Simulation summary

β-gallium oxide hydroxide in Pmn2_1, orthorhombic | r²SCAN | volume 7.9 Å³/atom; vs experiment: GaO(OH) (Pnma): volume = 8.22 Å³/atom (293 K, diffraction)
CaBeAsF in P4/nmm, tetragonal | r²SCAN | share of the lattice thermal conductivity that is tunnelling between modes at 300 K by the Boltzmann equation in r2SCAN 2 % | ratio of the lattice thermal conductivity in r2SCAN at 300 K in the best direction to that in the worst 2.0 | lattice thermal conductivity in r2SCAN at 300 K in the worst direction 5.82 W/(m K) | mean width of the phonons, as a share of their frequency, in r2SCAN at 300 K 1.2 % | lattice thermal conductivity in its best direction at 300 K by the Boltzmann equation in r2SCAN 11.91 W/(m K) | free path beyond which half of the heat is carried at 300 K by the Boltzmann equation in r2SCAN 16.5 nm
RbKI2O4F4 in P2_1, monoclinic | r2SCAN+rVV10 | volume 17.2 Å³/atom
Mg3Pd3GeSb2 in P3m1, trigonal | r2SCAN, from the optical spectrum | plasma energy of the free electrons 5.81 eV
CuGa3P2S2 in Pmn2_1, orthorhombic, temperature: 300 | Boltzmann equation in PET-MAD, on a structure that the potential relaxed and DFT didn't | share of the lattice thermal conductivity that is tunnelling between modes at 300 K by the Boltzmann equation in a learned potential 2 % | free path beyond which half of the heat is carried at 300 K by the Boltzmann equation in a learned potential 192.4 nm
Ba2Pd2I in P63/mmc | r2SCAN+rVV10 | volume 33.5 Å³/atom
TiP2OS6 in Fdd2, orthorhombic | PBEsol, quasi-harmonic to first order | mean linear thermal expansion at 300 K by PBEsol 27.4 10⁻⁶/K | mean Grüneisen parameter at 300 K by PBEsol 0.31 | thermal pressure coefficient at 300 K by PBEsol 0.35 MPa/K
KAcPo2 in P-3m1, trigonal | r2SCAN+rVV10 | formation energy -1.46 eV/atom